formula & space group & case & functional & result & experiment \\
\hline
NbSe2 & - & nanosheet & r²SCAN & work function Φ 5.72 eV & - \\
wurtzite MgTe & - & +2% (0001) biaxial strain, out-of-plane dimension fixed & GW (G0W0 from PBE) & calculated Eg^dir 3.296 eV & unstrained MgTe (β, wurtzite, P63mc): band gap = 3.49 eV (direct) \\
orthorhombic TiNbC2 & Imma, #74 & - & GGA-PBEsol & volume per atom 10.5 Å^3/atom & - \\
monoclinic LiAlW2O8 & P2, #3 & -2.25% (100) biaxial strain, out-of-plane dimension fixed & HSE06@PBE & calculated band-gap energy 4.88 eV & - \\
CoNi3CuAl5 & P4mm & - & LDA & net magnetic moment μ 0.03 μB/atom & - \\
face-centered cubic Au & - & under biaxial strain of +3% in the (001) plane & EAM (force field) & elastic strain energy 3.646 meV per atom; avg. in-plane stress (+ = tension) 0.926 GPa & - \\
trigonal Ga2AlN3 & P3m1, #156 & +3% (0001) biaxial strain, out-of-plane dimension fixed & GGA-PBEsol & calculated Eg^dir 1.871 eV & Ga2AlN3 (alloy, P63mc): band gap = 4.09 eV (film, photoluminescence peak) \\
hexagonal HfZrFe2Al2 & P-62m, #189 & - & GGA-PBEsol & volume per atom 15.2 Å^3/atom & - \\
ice VIII (H2O) & I41/amd, #141 & - & MACE-MPA-0+D3(BJ) (machine-learned potential) & formation energy from the elements -1.20 eV atom⁻¹ & H2O (ice, P63/mmc): formation enthalpy = -292.05 kJ/mol (298 K) \\
tetragonal Sr2H2ClBr & P4mm, #99 & under 8 GPa & PET-OMAD-S (machine-learned potential) & minimum optical phonon frequency ω_min at the Γ point (imaginary modes negative) 105.6 1/cm & - \\
YInAlN3 & P4mm & at 12 GPa & WC & volume per atom 11.5 Å^3/atom & - \\
Bi3VTaO9 & P21 & - & r²SCAN & largest atomic spin magnetic moment 1.000 μB & - \\